| compound | space group | case | functional | remark | result | measured |
|---|---|---|---|---|---|---|
| CsCo(SO4)2 | #2 | - | r²SCAN+U | - | enthalpy of formation -1.6 eV/atom | - |
| Ba2CoRuO6 | #12 | - | r²SCAN+U | - | atomic volume 13 A^3/atom | - |
| PbHgF4 | #166 | - | r2SCAN | - | bulk modulus B 89 GPa | - |
| KMgAs | P4/nmm | - | r2SCAN | - | calculated density 2.86 g/cm^3; formation energy ΔEcp relative to the most competing phases -123 meV/atom; crystal binding energy relative to isolated atoms 2.66 eV/atom | - |
| ThNi5 | #191 | compare: unasked | LDA | - | volume in the local-density approximation 13.06 A^3/atom; E_f (LDA) -0.420 eV/atom; largest atomic magnetic moment in the local density approximation 0.00 μB | volume 14.02 Å³/atom (diffraction), formation enthalpy -208.8 kJ/mol, or -0.3607 eV/atom (high-temperature direct synthesis calorimetry) |
| DyB3O6 | #14 | - | HSE06 | 4f levels left out | calculated energy band gap 6.6 eV | - |
| PbSb2O6-type SrSb2O6 | - | start: r²SCAN | G0W0@r²SCAN | - | minimum direct G0W0 band gap (r2SCAN starting point) 5.95 eV; r2SCAN-based G0W0 direct–fundamental gap difference 0.25 eV | - |
| NdTlSb2 | #63 | no spin | r²SCAN+rVV10 | - | enthalpy of formation -0.7 eV/atom | - |
| KCaAlF6 | #131 | - | PBE | - | enthalpy of formation -3.5 eV/atom | - |
| Mg2ZnN2 | #58 | - | HSE06 | - | calculated energy band gap 2.4 eV | - |
| Ca2FeH6 | Fm-3m | - | QSGW with the vertex | - | Eg (QSGW with vertex corrections) 3.50 eV; vertex-corrected QSGW direct band gap 3.50 eV | - |
| VSbO3 | #148 | - | r²SCAN+rVV10 | - | net spin moment 0.0 μ_B/atom | - |
| BiCuF6 | #148 | double counting: following, kelvin: 600 | PBEsol+DMFT at 600 K | - | magnetic-ion contribution to the states at the poorer edge of the DMFT gap (0 if there is no gap or a wide band sets it) 3 % | - |
| (CH5N)(C2N2S3) | #1 | - | r²SCAN+D4 | - | enthalpy of formation 0.1 eV/atom | - |
| NbSBr | #44 | - | r²SCAN+rVV10 | - | atomic volume 22 A^3/atom | - |
| ThTe2Br2 | #12 | - | rev-vdW-DF2 | - | net spin moment 0.0 μ_B/atom | - |
| SiCl4 | #14 | - | r²SCAN+D4 | - | calculated density 1.99 g/cm^3; formation energy ΔEcp relative to the most competing phases -358 meV/atom | SiCl4 (phase not stated): density 1.9 g/cm³ (solid) |
| Mn7O8 | #225 | - | r²SCAN+U | - | atomic volume 11 A^3/atom | - |
| Mn(NH3)S | P-1 | - | r²SCAN+rVV10 | - | net spin moment 0.0 μ_B/atom | - |
| TlBa2TaO6 | #225 | - | r²SCANh | - | calculated energy band gap 3.8 eV | - |
| Li2ZnSiO4 | #121 | no spin | r²SCAN+U | - | atomic volume 10 A^3/atom | - |
| SrBe2F6 | #140 | - | PBE | - | calculated smallest direct band-gap energy Eg,dir 7.46 eV | - |
| FeCl2 | #36 | - | r²SCAN+U+rVV10 | - | largest atom-resolved magnetic moment 3.61 μB; μ_0M_s 0.72 T; lowest energy among non-FM spin configurations, referenced to FM 3 meV per magnetic atom | FeCl2 (R-3m): ordered moment 4.2 μB (for Fe, 4.2 K); FeCl2 (phase not stated): saturation magnetisation 0.758 T (single crystal, along c, 1.3 K, field-induced saturation of a metamagnet) |
| AcFeO3 | Imma | - | r²SCAN+U | - | enthalpy of formation -2.9 eV/atom | - |
| Li2NiF5 | #12 | double counting: following, kelvin: 600 | PBEsol+DMFT at 600 K | - | magnetic-ion contribution to the states at the poorer edge of the DMFT gap (0 if there is no gap or a wide band sets it) 56 % | - |
| RbSiF5 | Pna21 | - | the Bethe-Salpeter equation (on r²SCAN's bands) | - | S1 exciton binding energy (BSE) 1.768 eV; E(first bright exciton) − E(S1) 642 meV; energy spacing from the lowest singlet exciton (S1) to the first nondark one 17 meV; total oscillator strength f_tot of the first bright exciton 1.14 per nm³; lowest bright exciton oscillator strength for optimally polarised light 3.4 per nm³; singlet–triplet exchange splitting of the lowest exciton 164.8 meV | - |
| PbFe2O4 | #40 | element: Fe | PBEsol+U+V (U and V by linear response) | - | Eg (PBEsol+U+V) 3.32 eV | - |
| PbBrCl | #189 | - | G0W0 with spin-orbit coupling | - | calculated energy band gap 3.6 eV | - |
| CaPt2AuSi | P4/nmm | - | r2SCAN | - | rigidity modulus 59 GPa; modulus of elasticity 155 GPa | - |
| Ca4Mn3O9 | #44 | - | r²SCAN+U | - | atomic volume 12 A^3/atom | - |
| PdPtS2 | Pmna | - | HSE06 | - | calculated smallest direct band-gap energy Eg,dir 1.26 eV | - |
| BeMnWBr7 | #20 | - | r²SCAN+U+rVV10 | - | calculated density 4.53 g/cm^3; formation energy ΔEcp relative to the most competing phases 54 meV/atom | - |